{"formula": "BiNaO2", "sg": "R-3m, No. 166", "xc": "SevenNet-0 (machine-learned potential)", "formation energy [eV/atom]": -1.3}
{"formula": "Cd2HgS4Zn", "sg": "Cm, No. 8", "xc": "PET-OMat-S (machine-learned potential)", "formation energy [eV/atom]": -0.5}
{"formula": "kesterite Cu2MgS4Sn", "case": "uniaxial [001] strain of -0.75%", "xc": "DFT (PBEsol)", "mean transverse strain [%]": 0.309}
{"formula": "L12 Au3Ni", "sg": "Pm-3m, No. 221", "xc": "AM05", "shear modulus (Hill average) [GPa]": 33.18, "Young's modulus (Hill average) [GPa]": 93.86, "elastic constant C11 [GPa]": 207.8, "elastic constant C12 [GPa]": 170.4, "elastic constant C44 [GPa]": 48.76, "Poisson's ratio (Hill average)": 0.414}
{"formula": "CoPtSi2", "sg": "Pm, No. 6", "case": "at p = 6 GPa", "xc": "DFT (PBEsol)", "longest distance from Pt to its first shell of neighbours [Å]": 2.908, "change in volume [%]": -2.676}
{"formula": "GeNbO4", "sg": "R-3m, No. 166", "xc": "MACE-MPA-0 (machine-learned potential)", "formation energy [eV/atom]": -1.9}
{"formula": "L12 AuCu3", "sg": "Pm-3m, No. 221", "xc": "AM05", "lowest optical phonon at the zone centre (negative if imaginary) [cm⁻¹]": 145.3}
{"formula": "columbite-type magnesium niobate", "xc": "SevenNet-0+D3(BJ) (machine-learned potential)", "volume [Å³/atom]": 12, "experimental value": "volume 11.31 Å³/atom (diffraction)"}